Computed values

ScClI2 [Cm] / HSE06+D3(BJ) / volume: 39.1 Å³ per atom
BaCaY4O8 [F-43m] / r²SCAN+D3(BJ) / mean electron effective mass: 0.47 electron masses
Pt3Mg [Pm-3m] / PET-MAD-S 1.6 (machine-learned potential) (remark: without LO-TO splitting) / highest zone-center phonon frequency: 279 cm⁻¹
Nb₂Mo₃ [Fmmm, orthorhombic] / PET-OMat-S (machine-learned potential) / volume: 16.7 Å³ per atom
Ni₂Cd₃ [P-3m1, trigonal] / r²SCAN / density of states within about 0.2 eV of the Fermi level: 0.559 states/eV per atom
Ga₄BAs₅ [I-4m2, tetragonal] / PET-OMAD-S (machine-learned potential) / lowest optical phonon at the zone centre (negative if imaginary): 58.90 cm⁻¹
TiSn₃Se₈ [P2/m, monoclinic] / r²SCAN / density of states within about 0.4 eV of the Fermi level: 0.248 states/eV per atom
BeZnSe2 [Pmc21] / MACE-MPA-0 (machine-learned potential) / formation energy: -0.74 eV per atom
Mn3Al [Fm-3m] / SevenNet-l3i5 (machine-learned potential) (remark: not the ground state) / volume: 11.6 Å³ per atom
Ga₂Te₃ (digallium tritelluride) [Imm2, orthorhombic] / HSE06 / calculated smallest direct gap: 1.153 eV
NbSi3CGe3 [Amm2] / PET-OMAD-S (machine-learned potential) / lowest optical phonon at the zone centre (negative if imaginary): -72.13 cm⁻¹
infinite-layer CaCuO₂ / MS-PBEl / volume: 12.1 Å³ per atom
BaBi₂ZrO₆ [R-3, rhombohedral], at a pressure of 4.5 GPa / HISS+SOC / calculated smallest direct gap: 4.052 eV
Ca₄Ir₂PdPtZn₂ [Cm, monoclinic] / PBEsol / density of states within about 0.4 eV of the Fermi level: 0.379 states/eV per atom / shear modulus (Hill average): 37.18 GPa / Young's modulus (Hill average): 97.86 GPa / highest zone-centre vibration of the computed cell: 239.7 cm⁻¹ / energy of mixing from Ca2IrPdZn and Ca2IrPtZn in the Imm2 structure: 0.373 meV/atom / Poisson's ratio (Hill average): 0.316
MgP2 [Pna21] / PBEsol / bulk modulus: 57 GPa
Rb₂CdF₄ [I4/mmm, tetragonal] / LDA / elastic Debye temperature: 253.0 K
CdZnTe2 [R3m] / r²SCAN+rVV10 / volume: 31.3 Å³ per atom
BaSrIn₂N₂ [Imma, orthorhombic] / PBEsol / volume: 21.7 Å³ per atom
BaAgI₂Br [C2, monoclinic] / evGW0@r²SCAN / calculated band gap: 4.83 eV
KInS₂ [R-3m, rhombohedral] / PBEsol / lowest optical phonon at the zone centre (negative if imaginary): 96.65 cm⁻¹ / mean lattice thermal conductivity at 300 K: 2.688 W/(m K) / lattice thermal conductivity across the c axis at 300 K: 2.976 W/(m K) / lattice thermal conductivity along the c axis at 300 K: 2.111 W/(m K) / mean lattice thermal conductivity at 300 K with a single isotope of each element: 2.695 W/(m K)
SrIrZnGa [R3m, rhombohedral] / PET-OMat-S (machine-learned potential) (remark: without LO-TO splitting) / highest zone-center phonon frequency: 215 cm⁻¹
OsTeSe [Pmn2₁, orthorhombic] / PBEsol / transverse speed of sound in a polycrystal: 2.846 km/s / elastic Debye temperature: 343.9 K
KSrMg₄ [F-43m, cubic] / PET-OMAD-S (machine-learned potential) / volume: 31.5 Å³ per atom
AgCuGa2O4 [P-6m2] / r²SCAN / formation energy: -1.47 eV per atom
SrNiF₆ [R-3m, rhombohedral], at a pressure of 16 GPa / PET-OMAD-S (machine-learned potential) / volume: 10.3 Å³ per atom [observed: SrNiF6 (R-3m) at ambient pressure: volume 12.02 Å³/atom (diffraction)]
Ga₂AlP₃ [Cmc2₁, orthorhombic] / r²SCAN (remark: without LO-TO splitting) / highest zone-center phonon frequency: 438 cm⁻¹
KCdF₂Br [P4/mmm, tetragonal] / HSE06 / calculated smallest direct gap: 4.721 eV / hole mass (harmonic mean over directions): 0.685 m_e
BaZn2Ni [R-3m] / r²SCAN / formation energy: -0.19 eV per atom
InAl₃N₂P₂ [P3m1, trigonal] / PBEsol (remark: without LO-TO splitting) / highest zone-center phonon frequency: 682 cm⁻¹
Ag₄SiGeO₆ [Cm, monoclinic] / MACE-MPA-0 (machine-learned potential) / lowest optical phonon at the zone centre (negative if imaginary): -26.88 cm⁻¹
Cs₃RbAg₂P₂ [Pm, monoclinic] / r²SCAN / lowest optical phonon at the zone centre (negative if imaginary): 40.45 cm⁻¹
MoW₃S₄Se₄ [P1, triclinic] / HSE06+D3(BJ) / formation energy: -0.85 eV per atom